Calculated properties

| Compound | Space group | Case | Functional | Average volume per atom [Å^3/atom] | expt. |
|---|---|---|---|---|---|
| monoclinic CaHfSb₂ | Cm, monoclinic | - | r2SCAN meta-GGA | 28.4 | - |
| trigonal Ti₆In₂N | P3̄m1, trigonal | - | HSE12s | 16.1 | - |
| Ba2SeH2 | P-3m1 | - | r2SCAN meta-GGA | 27.4 | - |
| trigonal Ba₂CaSrNb₂O₉ | P3̄m1, trigonal | - | DFT (PBEsol) | 15.1 | - |
| orthorhombic W₂Ti | Cmmm, orthorhombic | - | MACE-MPA-0 (machine-learned potential) | 16.0 | - |
| tetragonal ordered Hf₀.₇₅Ti₀.₂₅C | P4/mmm, tetragonal | - | HSE06 hybrid DFT | 11.9 | - |
| CF₄ phase II | - | - | rVV10 | 12.6 | volume 13.32 Å³/atom (diffraction) |
| cubic ScAgCuIn | F4̄3m, cubic | - | PET-MAD-S 1.6 (machine-learned potential) | 17.7 | - |
| trigonal InGaAlN₃ | P3m1, trigonal | -1% axial strain in the [0001] direction | DFT (PBEsol) | 12.3 | - |
| monoclinic Ca₂La₄CoNi₃ | Cm, monoclinic | ε_biax = +2% in the (001) plane | HSE06 hybrid DFT | 27.1 | - |
| cubic ScF₃ | Pm3̄m, cubic | - | r2SCAN meta-GGA | 16.4 | volume 16.15 Å³/atom (300 K, diffraction) |
| NiPtGeO6 | Cm | - | r2SCAN+rVV10 | 10.8 | - |
| tetragonal AuCuIn₂Se₄ | I4̄, tetragonal | - | DFT (PBEsol) | 25.5 | - |
| trigonal Al₂Si | P3̄m1, trigonal | - | HSE06+D3(BJ) | 17.7 | - |
| orthorhombic Y₂GeO₅ | Cmc2₁, orthorhombic | ε_biax = +2% in the (001) plane | SevenNet-l3i5 (machine-learned potential) | 14.4 | unstrained Y2GeO5 (C2/c): volume 14.09 Å³/atom (300 K, diffraction) |
| Mo4Cu3Pt | Cmm2 | - | r2SCAN meta-GGA | 14.0 | - |
| cubic SrCa₃Ag | Pm3̄m, cubic | - | r2SCAN+rVV10 | 41.0 | - |
| orthorhombic TaGe | Cmmm, orthorhombic | - | HSE06 hybrid DFT | 18.1 | - |
| Ti3Sn2S5Se5 | P3m1 | at 2 GPa | rVV10 | 21.7 | - |
| Ti3Zn2Al | Cmmm | - | HSE06 hybrid DFT | 15.6 | - |
| zinc-blende CdSe | F4̄3m, cubic | -3% axial strain in the [110] direction | SevenNet-l3i5 (machine-learned potential) | 29.6 | unstrained CdSe (P63mc): volume 28.05 Å³/atom (diffraction) |
| Ni2PbO4 | Fd-3m | - | HSE06 hybrid DFT | 11.7 | - |
| orthorhombic Rb₄HI₃ | Cmmm, orthorhombic | - | DFT (PBEsol) | 44.1 | - |
| orthorhombic Hf₃VCN₃ | Pmmm, orthorhombic | - | DFT (PBEsol) | 11.0 | - |